Simulation summary

Calculations on a substitutional Zn impurity at the Sn site in Zr5SnGe2 in Fmmm (1 in 4) with HSE06 yield a substitution energy E_sub of 1.81 eV.
With HSE06, we obtain for the (10-10) surface of BaZrO3 in R-3c (6.8 Å film) a calculated E_g of 5.22 eV. In the lab, bulk BaZrO3 (Pm-3m) shows a band gap of 5.1 eV (powder, UV-vis diffuse reflectance).
Calculations on ilmenite-type magnesium metagermanate in R-3 with r2SCAN yield an a-axis length of 4.943 Å and a lattice constant c of 13.75 Å. In experiments on MgGeO3 (R-3), a = 4.936, c = 13.76 Å (ilmenite).
Calculations on the (010) face of Ru5Rh in Cm (5.4 Å film) with HSE06 yield a DOS within ~0.2 eV of E_F of 0.983 states/eV per atom.
Calculations on CuNiZn2Si in P2/m with HSEsol yield a mean atomic volume of 13.1 Å^3/atom.
Calculations on D022 NbAl3 in I4/mmm with SG4 yield a DOS within ~0.4 eV of E_F of 0.172 states/eV per atom.
With SG4, we obtain for the (001) face of ZrRh8Sb2 in Immm (6.1 Å film) (remark: doubtful: it includes the strain energy of another functional's geometry) a surface energy per unit area of 2.05 J/m².
Calculations on the (100) face of FeCo4Ge in C2/m (14.9 Å film) with HSE06 yield a DOS within ~0.2 eV of E_F of 0.212 states/eV per atom, a spin polarization around the Fermi energy of 2.09 % and a largest local spin magnetic moment μ_spin of 3.192 Bohr magnetons.
With HSE06, we obtain for the neutral Ba vacancy in Ba2CaMg3 in P4/mmm (24-atom cell) a DOS within ~0.4 eV of E_F of 0.835 states/eV per atom.
Calculations on Pb4SnS4Se in Cm with HSE06 yield a mean atomic volume of 26.9 Å^3/atom.
With r2SCAN, we obtain for Ba2ZnO3 in C2/c a formation energy per atom of -2.50 eV per atom.
With HISS, we obtain for the (110) face of Zr4TiC5 in I4/mmm (4.6 Å film) (remark: doubtful: it includes the strain energy of another functional's geometry) a surface energy per unit area of 1.74 J/m².
With r2SCAN, we obtain for Ir substituting for W in WAl5 in P6322 (1 in 8) (remark: doubtful) a substitution energy E_sub of -0.79 eV.
With r2SCAN-L, we obtain for CrAu4 in I4/m a net spin moment of 0.80 μB per atom.
Calculations on a substitutional Al impurity at the Sn site in CZTS in P-42c (1 in 4) with r2SCAN yield an a-axis length of 5.373 Å, a lattice constant c of 10.79 Å, an average bond length at the dopant site (4 nearest neighbors) of 2.277 Å and a change in cell volume per atom of -1.811 %.
Calculations on ZrNb2Mo in P4/mmm with r2SCAN yield a DOS within ~0.2 eV of E_F of 1.161 states/eV per atom and an avg. Fermi velocity v_F of 4.332 10⁵ m/s.